| Formula | Symmetry | Case | lab value | Theory | Remark | top zone-centre optical mode [cm-1] |
|---|---|---|---|---|---|---|
| HfVO4 | P-4m2 | - | - | PBEsol | without LO-TO splitting | 700 |
| titanium orthosilicate | F-43m | - | - | AM05 | without LO-TO splitting | 1066 |
| TiS | P63/mmc | +2.25% biaxial strain in the (0001) plane | - | PBEsol | without LO-TO splitting | 354 |
| Fe6Co6PtNi | P4mm | - | - | EAM (force field) | without LO-TO splitting | 291 |
| ordered Ge0.625Si0.375 | P3m1 | -3.6% uniaxial strain parallel to [0001] | - | PBEsol | without LO-TO splitting | 477 |
| CoPt2Cu | Pmmm | - | - | MACE-MPA-0 (machine-learned potential) | without LO-TO splitting | 205 |
| TiS2 | P-3m1 | +3% biaxial strain in the (0001) plane | - | GFN1-xTB (tight binding) | doubtful: it relaxed to a cell whose proportions differ from the given one's by over 8%; without LO-TO splitting | 301 |
| alpha-germanium telluride | R3m | - | highest zone-centre phonon 127 cm⁻¹ (rhombohedral ferroelectric, Raman scattering) | r2SCAN | without LO-TO splitting | 157 |
| NiMo | Pm-3m | - | - | PBE | without LO-TO splitting | 42 |
| WAl2B2 | Imm2 | - | - | PET-OMat-S (machine-learned potential) | without LO-TO splitting | 808 |
| LaBaAlTiO6 | F-43m | - | - | MACE-MPA-0 (machine-learned potential) | without LO-TO splitting | 736 |
| InGaS3 | R3c | - | - | MACE-MPA-0 (machine-learned potential) | without LO-TO splitting | 327 |
| Ga2AlAs3 | I-4m2 | - | - | PBE | without LO-TO splitting | 363 |
| Li2TaNbO6 | P4mm | - | - | SevenNet-l3i5+D3(BJ) (machine-learned potential) | without LO-TO splitting | 932 |
| BaSc2HfO6 | R32 | - | - | MACE-MPA-0+D3(BJ) (machine-learned potential) | without LO-TO splitting | 728 |
| Ca5OSe4 | I4/mmm | - | - | SevenNet-l3i5 (machine-learned potential) | without LO-TO splitting | 383 |
| GeSi3C3Sn | Cm | - | - | PET-OMAD-S (machine-learned potential) | without LO-TO splitting | 755 |
| HfCrAlC | P63mc | - | - | PET-OMat-S (machine-learned potential) | without LO-TO splitting | 624 |
| WRu | P-6m2 | - | - | r2SCAN | without LO-TO splitting | 158 |
| Co2Pd | P-3m1 | (0001) in-plane biaxial strain of -1% | - | MACE-MPA-0 (machine-learned potential) | without LO-TO splitting | 254 |
| Pb4ZnSnTe6 | P-3m1 | - | - | PBE | without LO-TO splitting | 125 |
| WSnS4 | Imma | - | - | PBEsol | without LO-TO splitting | 361 |
| InAl2PAs2 | Imm2 | - | - | PBE | without LO-TO splitting | 414 |
| zinc germanium nitride | P3m1 | ε = +2.4% along [11-20], all other strain components zero | unstrained ZnGeN2 (Pna21): highest zone-centre phonon 785.9 cm⁻¹ (single crystal, polarized micro-Raman) | PBE | without LO-TO splitting | 728 |
| PbHgSeTe | Pmm2 | - | - | PBE | without LO-TO splitting | 127 |
| molybdenum disulfide | - | 2D sheet, biaxial in-plane strain ε = -1.6% | - | SevenNet-l3i5 (machine-learned potential) | without LO-TO splitting | 475 |
| AgYSe2 | P3m1 | - | - | PBE | without LO-TO splitting | 201 |
| bromide of Millon's base | R3m | - | - | PET-OMat-S+D3(BJ) (machine-learned potential) | without LO-TO splitting | 434 |
| TiTaRu2 | Fm-3m | - | - | LDA | without LO-TO splitting | 220 |
| NbTa2O6 | P-3m1 | - | - | CHGNet 0.3.0 (machine-learned potential) | without LO-TO splitting | 556 |
| CoNiTe2 | P-3m1 | under 20 GPa | - | r2SCAN | without LO-TO splitting | 287 |
| C | Fd-3m | -3% uniaxial strain along [001], other dimensions held | unstrained C (diamond, Fd-3m): highest zone-centre phonon 1332 cm⁻¹ (single crystal, T2g, Raman) | vdW-DF-cx | without LO-TO splitting | 1358 |